Simulation summary

Q: What does r²SCAN give for TlCuZrTe3 (P21/m)?
A: The ε_inf is 13.34, the lowest optical phonon frequency is 25 cm⁻¹, the highest Γ-point phonon frequency including LO–TO splitting is 219 cm⁻¹, the average transverse effective charge of thallium is 2.51 e and the maximum principal refractive index n_max is 4.03.

Q: What does HSE give for rubidium scandium double tungstate (P3̄m1, trigonal)?
A: The ε_inf is 2.70, the min ω_opt(Γ) is 44 cm⁻¹ and the highest Γ-point phonon frequency including LO–TO splitting is 1036 cm⁻¹.

Task: estimate the r²SCAN result for δ-BiBO.
Answer: ε_inf 4.15, min ω_opt(Γ) 46 cm⁻¹, highest Γ-point phonon frequency including LO–TO splitting 1331 cm⁻¹ and mean wavenumber of the polar vibrational modes 107 cm⁻¹
When BiB3O6 (monoclinic, C2) is measured, the electronic permittivity is 3.3 (single crystal, along c, 300 K, polarized IR reflectivity).

Q: What does r²SCAN give for rubidium tetrafluoroborate (I4₁/amd, tetragonal)?
A: The ε_inf is 1.89.

Task: estimate the r²SCAN result for Cl2 O3 Sb2 Zn1 (R32, rhombohedral).
Answer: ε_inf 4.21

Task: estimate the r²SCAN result for PdTiS2 (P3m1).
Answer: ε_inf 35.70

Q: What does r²SCAN give for Na2 P2 Th1 (P3̄m1, trigonal)?
A: The ε_inf is 8.12.

Task: estimate the r²SCAN result for CsGaO2 (I-42d).
Answer: ε_inf 3.33, min ω_opt(Γ) 68 cm⁻¹ and highest Γ-point phonon frequency including LO–TO splitting 818 cm⁻¹

Task: estimate the r²SCAN result for Ag1 Te3 Tl1 Zr1 (Cmc2₁, orthorhombic).
Answer: ε_inf 13.88, lowest optical phonon frequency 23 cm⁻¹, highest Γ-point phonon frequency including LO–TO splitting 203 cm⁻¹, maximum principal refractive index n_max 4.04 and average transverse effective charge of thallium 2.53 e

Q: What does GGA-PBEsol give for C2 Li1 N4 Sc1 (C2/m, monoclinic)?
A: The ε_inf is 4.53, the min ω_opt(Γ) is 158 cm⁻¹, the highest Γ-point phonon frequency including LO–TO splitting is 2231 cm⁻¹ and the total bandwidth of hyperbolic dispersion is 496 cm⁻¹.

Task: estimate the r²SCAN result for B3 K1 Na2 O6 (C2, monoclinic).
Answer: ε_inf 2.36, lowest optical phonon frequency -49 cm⁻¹ and highest Γ-point phonon frequency including LO–TO splitting 1577 cm⁻¹

Q: What does r²SCAN give for PbSe (Cmcm)?
A: The ε_inf is 14.26, the min ω_opt(Γ) is -23 cm⁻¹ and the highest Γ-point phonon frequency including LO–TO splitting is 170 cm⁻¹.
In experiments on PbSe (Fm-3m), the electronic permittivity is 22.9 (low temperature).

Q: What does r²SCAN give for potassium peroxide (Cmce, orthorhombic)?
A: The ε_inf is 2.46.

Q: What does r²SCAN give for Ir1 Na1 S2 (P6₃/mmc, hexagonal)?
A: The ε_inf is 8.48.

Q: What does r²SCAN give for F8 Ge1 Pb2 (C2/m, monoclinic)?
A: The ε_inf is 2.67, the min ω_opt(Γ) is 59 cm⁻¹, the highest Γ-point phonon frequency including LO–TO splitting is 687 cm⁻¹, the lowest IR-active phonon frequency is 71 cm⁻¹ and the zero-frequency birefringence is 0.96.

Task: estimate the r²SCAN result for Li1 Na2 O4 P1 (I4̄, tetragonal).
Answer: ε_inf 2.34

Task: estimate the r²SCAN result for AuSiP (P63mc).
Answer: ε_inf 12.52

Q: What does r²SCAN give for Os1 P1 S1 (P2₁/c, monoclinic)?
A: The ε_inf is 15.14, the lowest optical phonon frequency is 148 cm⁻¹, the highest Γ-point phonon frequency including LO–TO splitting is 513 cm⁻¹, the maximum principal refractive index n_max is 3.96 and the average transverse effective charge of osmium is -5.15 e.

Q: What does r²SCAN give for F1 H3 Li4 (P3m1, trigonal)?
A: The ε_inf is 2.65, the min ω_opt(Γ) is 142 cm⁻¹, the highest Γ-point phonon frequency including LO–TO splitting is 1164 cm⁻¹ and the mean wavenumber of the polar vibrational modes is 486 cm⁻¹.

Task: estimate the r²SCAN result for tetragonal scheelite bismuth orthovanadate.
Answer: ε_inf 6.46, lowest optical phonon frequency 55 cm⁻¹ and highest Γ-point phonon frequency including LO–TO splitting 887 cm⁻¹

Q: What does r²SCAN give for LiCd2BrCl4 (P3m1)?
A: The ε_inf is 3.18.

Task: estimate the r²SCAN result for tungsten oxytribromide (P1̄, triclinic).
Answer: ε_inf 6.25

Task: estimate the r²SCAN result for CsNbB2O6 (Pmn21).
Answer: ε_inf 3.23, min ω_opt(Γ) 21 cm⁻¹ and highest Γ-point phonon frequency including LO–TO splitting 1523 cm⁻¹

Task: estimate the r²SCAN result for F2 O6 W1 Zr2 (Cmm2, orthorhombic).
Answer: ε_inf 4.24